[DFT-r2SCAN] CaCu₄Al₈ (space group I4/mmm, #139): magnetic moment = 0.00 μB per atom
[r2SCAN+rVV10] Na2SnO3 (space group C2/c): theoretical minimum vertical gap between the valence and conduction bands = 3.51 eV; vs experiment: band gap = 4.2 eV (powder, diffuse reflectance at room temperature)
[DFT-PBE] Rb₄ZnO₃ (space group C2/c, #15): formation energy from the elements = -1.17 eV/atom
[DFT-r2SCAN] Al₂V₃Mo₇O₁₈ (space group P1, #1): V/N = 10.3 Å3/atom
[r2SCAN+rVV10] BaAu₂SiSe₄ (space group I222, #23): crystallographic density Dx = 6.74 g/cc, formation energy ΔEcp relative to the most competing phases = 26 meV atom⁻¹, cohesive energy Ec = 4.03 eV/atom
[DFT-r2SCAN] NbRhSb (space group P6₃mc, #186): average energy of the filled Rh d states = -3.82 eV
[r2SCAN+rVV10] K₂Be(CO₃)₂ (space group C2/c, #15): theoretical electronic band gap = 5.23 eV
[DFT-PBE] sodium trithiophosphate (space group Cmc2₁, #36): formation energy from the elements = -1.24 eV/atom
[DFT-PBE] TiTaB₃ (space group Cmcm, #63): magnetic moment = 0.00 μB per atom
[DFT-r2SCAN] La₂Pd₂O₅ (space group P4₂/m, #84): theoretical electronic band gap = 1.47 eV
[DFT-r2SCAN] KZr2As2 (space group I4/mmm): crystallographic density Dx = 4.24 g/cc, formation energy ΔEcp relative to the most competing phases = 225 meV atom⁻¹, cohesive energy Ec = 4.44 eV/atom, DOS(EF) = 0.47 per eV per atom
[DFT-r2SCAN] Ac₄Cu₃TeO₁₂ (space group P1̄, #2): crystallographic density Dx = 8.95 g/cc, formation energy ΔEcp relative to the most competing phases = 0 meV atom⁻¹, cohesive energy Ec = 5.48 eV/atom
[DFT-r2SCAN] LuZnPSe (space group P3m1): crystallographic density Dx = 6.67 g/cc, formation energy ΔEcp relative to the most competing phases = 37 meV atom⁻¹, cohesive energy Ec = 4.21 eV/atom
[DFT-r2SCAN] CuAl2-type dichromium boride: shear modulus μ = 204.7 GPa, E-modulus = 505 GPa
[r2SCAN+D3] matlockite-type bismuth oxyiodide: formation energy from the elements = -1.08 eV/atom
[r2SCAN+rVV10] strontium zinc oxysulfide (space group P6₃mc, #186): V/N = 18.9 Å3/atom
[DFT-r2SCAN] NaZnN (space group I4/mmm, #139): magnetic moment = 0.00 μB per atom
[DFT-HSE06] Ba₅Te₃I₄ (space group C2/m, #12): theoretical electronic band gap = 3.13 eV
[DFT-PBEsol] Ca₃HgTl (space group Pmc2₁, #26), compare: mixture: V0 (PBEsol) = 29.96 Å3/atom, formation energy calculated with the PBEsol functional = -0.464 eV/atom
[r2SCAN+U fit to orders, Monte Carlo] Ac₂CoMnO₆ (space group C2/m, #12): Curie point from a fit to magnetic orderings = 361 K
[DFT-PBE] GdNiZn (space group Pnma, #62): V/N = 18.3 Å3/atom
[DFT-r2SCAN] Ac₂MgTiO₆ (space group C2/m, #12): magnetic moment = 0.00 μB per atom
[r2SCAN+rVV10] KNaAl₂S₄ (space group P2₁, #4): formation energy from the elements = -1.44 eV/atom
[DFT-PBE] NbRhP (space group Pnma, #62): V/N = 14.4 Å3/atom
[DFT-r2SCAN] ZnCo₂O₃ (space group Cc, #9): V/N = 11.7 Å3/atom
[DFT-r2SCAN] BaNb₃Sn₅ (space group P6/mmm, #191), ISPIN = 1: crystallographic density Dx = 7.38 g/cc, cohesive energy Ec = 4.48 eV/atom, DOS(EF) = 0.48 per eV per atom
[DFT-PBE] B2 GdZn: magnetic moment = 3.74 μB per atom; vs experiment: saturation moment per atom = 3.35 μB (CsCl type)
[r2SCAN+rVV10] Cs₂C₇N₁₀ (space group P1, #1): shear modulus μ = 14 GPa, E-modulus = 35 GPa
[r2SCAN+rVV10] CaBi₂Te₄ (space group Pnma, #62): magnetic moment = 0.00 μB per atom
[DFT-r2SCAN] Rb2OsO4 (space group I4/mmm): formation energy from the elements = -1.46 eV/atom
[r2SCAN+rVV10] LiZnAuS₂ (space group Pccm, #49): crystallographic density Dx = 5.18 g/cc, formation energy ΔEcp relative to the most competing phases = 128 meV atom⁻¹, cohesive energy Ec = 3.39 eV/atom
[DFT-HSE06] CsBaNb₂S₆ (space group P3̄m1, #164): theoretical minimum vertical gap between the valence and conduction bands = 0.89 eV